Crystal; Space group; System; Theory; Remark; Result; observed
Ca3SSe2(11-20); P-6m2; 4.1 Å thick; HSE06@PBE; -; electron affinity 2.4 eV; -
ordered ZnSe0.5Te0.5; P-4m2; Se_Te^{0}, 32-atom simulation cell, with respect to the elemental phases; PBEsol; -; defect formation energy -0.6 eV; -
KF; Fm-3m; (110) surface, 3.8 Å film; LDA; -; electron affinity 1.1 eV; -
FeAsS; P21/c; (010) surface, 14.0 Å film; PBEsol; doubtful; electron affinity 4.7 eV; -
AsGaInP; R3m; -; PBE; -; "calculated gap between filled and empty levels 0.142 eV; calculated widest gap near the Fermi level 0.241 eV"; -
ordered Hg0.5Zn0.5Te; P3m1; -; PBE; -; "lattice constant a 4.535 Å; lattice constant c 22.33 Å"; -
monoclinic AlNbO4(100); -; 11.6 Å thick; vdW-DF-cx; -; ionization potential 7.7 eV; -
O3SiZn; R32; -; revPBE+D3; -; volume 9 Å³ per atom; O3SiZn (C2/c): volume = 11.05 Å³/atom (diffraction)
CuNiPtZn; Pmm2; -; PBE; -; energy of formation -0.2 eV per atom; -
BLaNNi; P4/nmm; -; LDA; -; density of states within about 0.2 eV of the Fermi level 0.390 states/eV per atom; -
CSi; C2; -; r²SCAN; -; density of states within about 0.4 eV of the Fermi level 0.186 states/eV per atom; -
B2FeNi(010); Amm2; 4.4 Å thick; PBE; -; "density of states within about 0.2 eV of the Fermi level 0.762 states/eV per atom; spin polarisation near the Fermi level -23.11 %; largest spin moment on one atom 2.129 μB"; -